First-principles data

According to PBEsol, quasi-harmonic to first order, cubic TlRaO3 (space group No. 221) has a mean linear thermal expansion at 300 K by PBEsol of 25.5 10⁻⁶/K, a mean Grüneisen parameter at 300 K by PBEsol of 3.10 and a thermal pressure coefficient at 300 K by PBEsol of 7.28 MPa/K.

According to DFT (PBEsol), Li2IrH3 (space group Immm) has a volume of 8 Å³/atom.

At the r2SCAN+rVV10 level, trigonal CsKSn2Sb2 (space group No. 156) shows a calculated band gap of 0.5 eV.

At the r2SCAN+rVV10, Reuss's bound at 300 K level, cubic NaLi2P (space group No. 225) shows a Reuss bulk modulus at 300 K by r2SCAN of 37.6 GPa.

According to HSE06 hybrid DFT, rhombohedral ScInS2 (space group No. 166) has a calculated band gap of 0.8 eV.

At the r2SCAN meta-GGA level, monoclinic YMo2SbO9 (space group No. 15) shows a shear modulus of 29 GPa and a Young's modulus of 74 GPa.

At the r2SCAN+rVV10 level, orthorhombic MgHg2S3 (space group No. 44) shows a volume of 24 Å³/atom.

At the r2SCAN meta-GGA level, the (001) face of famatinite-type Ga3AlAs4 shows a surface energy of 1.0 J/m2.

At the HSE06 with independent particles level, tetragonal Cu2BeGe2Si3As8 (space group No. 81) (wavelength: 193) shows an absorption coefficient at 193 nm on HSE06's bands of 168.44 per μm and an electronic permittivity by independent particles on HSE06's bands of 12.09.

According to DFT (PBEsol), Pd2PtCdIn2 (space group Pmc21) has a shear modulus of 27 GPa and a Young's modulus of 77 GPa.

At the HSE06 hybrid DFT level, BiNbO4 (space group Pnna) shows a calculated band gap of 4.4 eV. In experiments on BiNbO4 (Pnna), the optical gap is 3.08 eV (at an unstated temperature, by diffuse reflectance, on a polycrystal).

According to r2SCAN+rVV10, orthorhombic K2Li2Ba4Ag4Po3Te9 (space group No. 44) has a shear modulus of 21 GPa and a Young's modulus of 51 GPa.